- tungstenite (tungsten disulfide) (P6$_3$/mmc, hexagonal), ε_[11-20] = +1.5%, uniaxial: rev-vdW-DF2 lowest optical phonon at the zone centre (negative if imaginary) 25.43 cm⁻¹, mean lattice thermal conductivity at 300 K 119.1 W/(m K), lattice thermal conductivity across the c axis at 300 K 177.2 W/(m K), lattice thermal conductivity along the c axis at 300 K 3.133 W/(m K), mean lattice thermal conductivity at 300 K with a single isotope of each element 163.6 W/(m K) [observed: unstrained WS2 (P63/mmc): thermal conductivity = 53 W/(m K) (bilayer), thermal conductivity = 124 W/(m K) (in the basal plane, 295 K), thermal conductivity = 2.9 W/(m K) (along c, 295 K, frequency-domain thermoreflectance)]
- BaCu$_3$O$_4$ (Cmmm, orthorhombic), under biaxial strain of +3% in the (010) plane, other dimensions fixed: PET-OMat-S (machine-learned potential) lowest optical phonon at the zone centre (negative if imaginary) 81.67 cm⁻¹
- SrMgSb (I4/mmm, tetragonal), external pressure of 2 GPa: SevenNet-0+D3(BJ) (machine-learned potential) lowest optical phonon at the zone centre (negative if imaginary) 44.09 cm⁻¹
- ordered Ge$_{0.25}$Sn$_{0.75}$O$_2$ (Pmmm, orthorhombic): PET-OMAD-S (machine-learned potential) lowest optical phonon at the zone centre (negative if imaginary) 48.72 cm⁻¹
- Cs$_2$TeO$_4$ (cesium tellurate) (I-42m, tetragonal), lattice fixed to that of Rb$_2$TeO$_4$: DFT (LDA) lowest optical phonon at the zone centre (negative if imaginary) -68.58 cm⁻¹, mean electronic relative permittivity 2.472, long-wavelength refractive index (mean over directions) 1.572, birefringence (extraordinary less ordinary index) -0.022
- akimotoite (magnesium metasilicate), ε_[0001] = +1.5%, uniaxial: DFT (r2SCAN) lowest optical phonon at the zone centre (negative if imaginary) 282.1 cm⁻¹, mean lattice thermal conductivity at 300 K 23.30 W/(m K), lattice thermal conductivity across the c axis at 300 K 25.96 W/(m K), lattice thermal conductivity along the c axis at 300 K 17.99 W/(m K), mean lattice thermal conductivity at 300 K with a single isotope of each element 23.74 W/(m K) [observed: unstrained MgSiO3 (enstatite, Pbca): thermal conductivity = 4.5 W/(m K) (298 K, average of literature measurements, mostly 20-35 C)]
- CdZn5S4Se2 (P3m1), +2.25% shear strain between [11-20] and [1-100]: Stillinger-Weber (force field) lowest optical phonon at the zone centre (negative if imaginary) 40.15 cm⁻¹
- Rb$_5$AuO$_2$Te (P4/mmm, tetragonal): DFT (PBEsol) lowest optical phonon at the zone centre (negative if imaginary) 44.11 cm⁻¹, mean electronic relative permittivity 3.485, long-wavelength refractive index (mean over directions) 1.867
- LaThN$_2$I (P2$_1$/m, monoclinic), external pressure of 1 GPa: MACE-MPA-0 (machine-learned potential) lowest optical phonon at the zone centre (negative if imaginary) 39.11 cm⁻¹
- C49 titanium disilicide, ε$_{biax}$ = +1% in the (100) plane: DFT (PBEsol) lowest optical phonon at the zone centre (negative if imaginary) 196.8 cm⁻¹
- A15 Mo3Sn (Pm-3n), +0.8% biaxial strain in the (110) plane: PET-MAD-S 1.6 (machine-learned potential) lowest optical phonon at the zone centre (negative if imaginary) 102.4 cm⁻¹
- RhCu2Al (I4/mmm): hybrid DFT (HSE06) lowest optical phonon at the zone centre (negative if imaginary) 146.5 cm⁻¹
- scheelite-type barium tungstate: DFT (r2SCAN) lowest optical phonon at the zone centre (negative if imaginary) 62.18 cm⁻¹
- La$_2$Mn$_2$O$_3$S$_2$ (I4/mmm, tetragonal): hybrid DFT (HSE06) lowest optical phonon at the zone centre (negative if imaginary) 36.51 cm⁻¹
- In5GaSe3S3 (P3m1), +0.75% biaxial strain in the (0001) plane: rVV10 lowest optical phonon at the zone centre (negative if imaginary) 16.70 cm⁻¹
- MgCd$_2$WN$_4$ (I-42m, tetragonal): PET-MAD-S 1.6 (machine-learned potential) lowest optical phonon at the zone centre (negative if imaginary) 114.6 cm⁻¹
- InAl$_3$AsSb$_3$ (R3m, rhombohedral), lattice fixed to that of InAl$_3$PSb$_3$: DFT (r2SCAN) lowest optical phonon at the zone centre (negative if imaginary) 55.35 cm⁻¹
- TiRuRhIn (F-43m, cubic): DFT (LDA) lowest optical phonon at the zone centre (negative if imaginary) 206.5 cm⁻¹
- Mn2PtNi9 (P-3m1): DFT (PBEsol) lowest optical phonon at the zone centre (negative if imaginary) 102.5 cm⁻¹
- SrLa$_2$S$_2$F$_4$ (I4/mmm, tetragonal), ε$_{biax}$ = +1% in the (001) plane: hybrid DFT (HSE06) lowest optical phonon at the zone centre (negative if imaginary) 71.10 cm⁻¹
- Ti$_2$GaP (R-3m, rhombohedral): hybrid DFT (HSE06) lowest optical phonon at the zone centre (negative if imaginary) 163.0 cm⁻¹
- TaCo$_2$Al (Fm-3m, cubic), ε$_{biax}$ = -1.5% in the (001) plane: EAM (force field) lowest optical phonon at the zone centre (negative if imaginary) 177.5 cm⁻¹
- C40 VSi2 (P6222), -1.2% uniaxial strain along [11-20]: DFT (PBEsol) lowest optical phonon at the zone centre (negative if imaginary) 156.6 cm⁻¹
- TiZrSnS6 (Cm), +1.6% biaxial strain in the (001) plane: rVV10 lowest optical phonon at the zone centre (negative if imaginary) -78.13 cm⁻¹
- GdCuO$_2$ (P6$_3$/mmc, hexagonal), external pressure of 4.5 GPa: DFT (r2SCAN) lowest optical phonon at the zone centre (negative if imaginary) 21.69 cm⁻¹
- SrAg2GaIn (Imm2): PET-OMAD-S (machine-learned potential) (remark: doubtful: it relaxed to a cell whose proportions differ from the given one's by over 8%) lowest optical phonon at the zone centre (negative if imaginary) 65.25 cm⁻¹
- Nb$_7$Pt (P4/mmm, tetragonal): rev-vdW-DF2 lowest optical phonon at the zone centre (negative if imaginary) 104.6 cm⁻¹
- Y$_3$NbRu$_4$ (P4/mmm, tetragonal): DFT (PBEsol) lowest optical phonon at the zone centre (negative if imaginary) 56.24 cm⁻¹, resistivity from phonons at 300 K (in the basal plane) 6.705 μΩ cm, resistivity from phonons at 300 K (along c) 12.70 μΩ cm, electron-phonon coupling constant λ 0.150, electrons' mean free path at 300 K 18.65 nm
- HfPtSSe3 (P3m1), +4.5% biaxial strain in the (0001) plane: rVV10 lowest optical phonon at the zone centre (negative if imaginary) 24.59 cm⁻¹
- BeZn$_2$CdS$_4$ (P-42m, tetragonal): PET-OMAD-S+D3(BJ) (machine-learned potential) lowest optical phonon at the zone centre (negative if imaginary) 71.18 cm⁻¹
- NiAu$_4$In (P4/mmm, tetragonal), lattice fixed to that of NiAu$_4$Ag: SevenNet-l3i5 (machine-learned potential) lowest optical phonon at the zone centre (negative if imaginary) 33.96 cm⁻¹
- BaY$_2$O$_2$ (I4/mmm, tetragonal): DFT (PBEsol) lowest optical phonon at the zone centre (negative if imaginary) 34.21 cm⁻¹